Simulation summary

r2SCAN+rVV10 gives C38H24Co2N6O10 [P-1, triclinic] a B/G of 2.67, a P-wave velocity VP of 4.89 km s⁻¹, a transverse speed of sound of 2.44 km s⁻¹, a Debye velocity of 2.74 km s⁻¹, a Debye temperature TD of 383 K and a κL,min of 1.2 W/(m K).
r2SCAN+U predicts that CrCuKF6 [P21/c, monoclinic] has a stiffness coefficient c46 of -0.2 GPa.
r²SCAN gives VYGe [P4/nmm, tetragonal] a Bader partial charge averaged over Y sites of 1.45 e, a Bader partial charge averaged over V sites of 0.55 e and a Bader partial charge averaged over Ge sites of -2.01 e.
r²SCAN gives double perovskite NbAlCa2O6 a pressure derivative of the band gap of 15.3 meV/GPa, a calculated band-gap deformation potential dE_g/d ln V of -2.89 eV, a calculated dE_g^dir/d ln V of -2.87 eV and a bulk modulus B of 189 GPa.
r²SCAN predicts that Zn17Yb2 [R-3m, rhombohedral] has an unscreened Drude plasma frequency ħω_p of 3.95 eV, a ħω of the lowest plasmon of 12.28 eV, a LSPR quality factor −ε′/ε″ (λ = 633 nm) of 0.20, a solar absorptance αs (opaque) of 30 %, a light transmittance τv of a 10 nm layer of 15 % and a width of the hyperbolic region of 0.00 eV.
r²SCAN gives BiIr2Zr2As [Pm, monoclinic] a Bader volume averaged over Zr sites of 14.5 Å^3, a Bader volume averaged over Ir sites of 24.4 Å^3, a Bader volume averaged over Bi sites of 25.4 Å^3 and a Bader volume averaged over As sites of 21.4 Å^3.
r²SCAN gives Hf2V3Pt [R-3m] a Bader partial charge averaged over Hf sites of 1.27 e, a Bader partial charge averaged over V sites of 0.02 e and a Bader partial charge averaged over Pt sites of -2.61 e.
r²SCAN gives AmFr2F6 [P-3m1, trigonal] a magnetisation μ0M of 0.30 T.
r²SCAN gives LaBeH5 [Imm2] a Bader partial charge averaged over La sites of 1.88 e, a Bader partial charge averaged over Be sites of 1.64 e and a Bader partial charge averaged over H sites of -0.70 e.
r²SCAN gives Sn2Al3CoY3 [P-62m, hexagonal] a Drude plasma energy ħΩ_p of 2.88 eV, a root-mean-square Fermi velocity of 4.85 ×10⁵ m/s, a product of electrical resistivity ρ and carrier mean free path λ of 30.2 ×10⁻¹⁶ Ω m², a smallest intraband plasma frequency of 2.84 eV, a maximum plasma frequency of 2.90 eV and a resistivity–mean free path product along the best axis of 29.4 ×10⁻¹⁶ Ω m².
r2SCAN shifted to the HSE06 gap gives AgGdCaF6 [P-6, hexagonal] a refractive index extrapolated to infinite wavelength of 1.62, a clamped-ion dielectric permittivity ε(∞) of 2.62, a refractive index n (λ = 589 nm) of 1.63, an optical birefringence (λ → ∞) of 0.018, an optical birefringence at 589 nm of 0.019 and a V-number of 76.
r²SCAN gives PtNi3Y4 [Pm, monoclinic] a total DOS at the Fermi energy calculated with SOC of 0.68 per eV per atom and a spin-orbit-corrected cohesive energy E_coh of 5.01 eV per atom.
r²SCAN gives RuCoYP2 [I-4m2, tetragonal] a formation energy of -1.0 eV per atom.
HSE gives CsScSe2O6 [Pnma, orthorhombic] a calculated bandgap of 5.9 eV. As measured, it has an optical gap of 5.2 eV (298 K, UV-vis diffuse reflectance).
r²SCAN gives Rh6FeNb [P4/mmm, tetragonal] a maximum ρλ over the transport axes of 10.2 ×10⁻¹⁶ Ω m² and a spin polarization of the current of -4 %.
r²SCAN predicts that AlIn2Sr2 [C2/m, monoclinic] has a Sr 4d PDOS at EF (states/eV/Sr atom) of 0.36, an In 5s PDOS at EF (states/eV/In atom) of 0.029, an In 5p PDOS at EF (states/eV/In atom) of 0.49 and an Al 3p PDOS at EF (states/eV/Al atom) of 0.22.